With WC, we obtain for MoO<sub>3</sub>Zn (space group R-3) a calculated band-gap energy of 0.00 eV.
Calculations on BaF<sub>6</sub>NaV (space group P312) (+1% biaxial strain in the (0001) plane, other dimensions held) with sX-LDA yield a calculated band-gap energy of 5.19 eV.
Calculations on PtSeO4 (space group Cmcm) (on the lattice of NiSeO4) with HISS yield a calculated band-gap energy of 1.03 eV.
Calculations on BiO<sub>4</sub>S<sub>8</sub>Sc<sub>7</sub> (space group I4mm) with DFT (r2SCAN) yield a calculated band-gap energy of 0.00 eV.
With hybrid DFT (HSE06), we obtain for SnTe<sub>3</sub>Th (space group P2<sub>1</sub>/m) a calculated band-gap energy of 1.05 eV.
Calculations on HfNbPtS<sub>6</sub> (space group P3m1) (+1% uniaxial strain along [11-20]) with SCAN+rVV10 yield a calculated band-gap energy of 0.00 eV.
Calculations on Ag<sub>3</sub>NbO<sub>4</sub> (space group I-42m) with B1WC yield a calculated band-gap energy of 1.66 eV.
Calculations on AlBiHK (space group P3m1) with vdW-DF3-opt1 yield a calculated band-gap energy of 0.65 eV.
Calculations on Ge<sub>3</sub>Mg<sub>3</sub>Pd<sub>2</sub>Ru (space group P-62m) with hybrid DFT (HSE06) yield a calculated band-gap energy of 0.00 eV.
Calculations on Ag<sub>2</sub>Cl<sub>4</sub>Zn (space group Ama2) with vdW-DF2 yield a calculated band-gap energy of 1.91 eV.
Calculations on N (elemental nitrogen) (space group Immm) with HSE06+D3 yield a calculated band-gap energy of 9.56 eV. In experiments on N2 (Pa-3), the optical gap is 8.5 eV (film, 6 K, VUV absorption).
Calculations on C<sub>4</sub>H<sub>16</sub>Cl<sub>6</sub>N<sub>2</sub>Pt (space group Immm) (-0.8% uniaxial strain along [100]) with HSE06+D3(BJ) yield a calculated band-gap energy of 3.57 eV.
With PBEsol+DMFT, we obtain for NbRb<sub>3</sub>SeTe<sub>3</sub> (space group R3m) a calculated band-gap energy of 1.38 eV.
Calculations on BGa<sub>5</sub>P<sub>4</sub>Sb<sub>2</sub> (space group P3m1) with DFT-PBEsol yield a calculated band-gap energy of 0.00 eV.
With hybrid DFT (HSE06), we obtain for Al<sub>3</sub>GaP<sub>7</sub>Sc<sub>3</sub> (space group R3m) a calculated band-gap energy of 1.85 eV.
Calculations on C2ClNO (space group P-1) with PBEsol+D3 yield a calculated band-gap energy of 3.35 eV.
Calculations on C<sub>4</sub>H<sub>4</sub>BI<sub>3</sub>N<sub>2</sub> (space group P-1) with HSEsol+SOC yield a calculated band-gap energy of 2.36 eV.
Calculations on reidite (zirconium(IV) silicate) (space group I4<sub>1</sub>/a) (at 16 GPa) with DFT (LDA) yield a calculated band-gap energy of 4.41 eV. Experimentally, ZrSiO4 (amorphous) at ambient pressure has a band gap of 6.0 eV.
With hybrid DFT (HSE06), we obtain for Pt<sub>3</sub>Si<sub>3</sub>Ti<sub>2</sub>Zr (space group P3m1) (+2% biaxial strain in the (0001) plane, other dimensions held) a calculated band-gap energy of 1.65 eV.
Calculations on dimorphite (tetraarsenic trisulfide) (space group Pnma) (+1% biaxial strain in the (001) plane, other dimensions held) with DD-r2SCANH yield a calculated band-gap energy of 3.64 eV.
With MN15, we obtain for MgPbS<sub>2</sub> (space group I-42d) a calculated band-gap energy of 2.86 eV.
Calculations on AlGeO<sub>6</sub>Ta (space group P4<sub>2</sub>nm) with evGW@r2SCAN yield a calculated band-gap energy of 4.57 eV.
Calculations on C<sub>2</sub>H<sub>6</sub>Se<sub>2</sub> (space group P2<sub>1</sub>2<sub>1</sub>2<sub>1</sub>) with vdW-DF2 yield a calculated band-gap energy of 3.41 eV.
Calculations on Li<sub>2</sub>NbO<sub>3</sub> (space group Immm) with OFR2 yield a calculated band-gap energy of 0.00 eV.
With hybrid DFT (HSE06), we obtain for MgTiS3 (space group C2/c) a calculated band-gap energy of 2.35 eV.
Calculations on ordered Rb₀.₅Li₀.₅HBrCl (space group C2) (-2.4% uniaxial strain along [010]) with hybrid DFT (HSE06) yield a calculated band-gap energy of 5.63 eV.
Calculations on Au<sub>3</sub>RbS<sub>2</sub> (space group C2/m) with TPSSh yield a calculated band-gap energy of 2.16 eV.
With DFT (LDA), we obtain for CdHgSeTe<sub>4</sub>Zn<sub>3</sub> (space group Pm) (-3% uniaxial strain along [010]) a calculated band-gap energy of 0.00 eV.
Calculations on CrFeIr<sub>2</sub> (space group Pmmm) (+3% biaxial strain in the (001) plane, other dimensions held) with hybrid DFT (HSE06) yield a calculated band-gap energy of 0.00 eV.
Calculations on As<sub>5</sub>GaSc<sub>2</sub>Y<sub>2</sub> (space group R-3m) with hybrid DFT (HSE06) yield a calculated band-gap energy of 0.00 eV.
With HSE06+D3(BJ), we obtain for PS (space group P-3m1) a calculated band-gap energy of 0.66 eV.
Calculations on CoCr2Se4 (space group C2/m) (+3% biaxial strain in the (001) plane, other dimensions held) with hybrid DFT (HSE06) yield a calculated band-gap energy of 0.00 eV.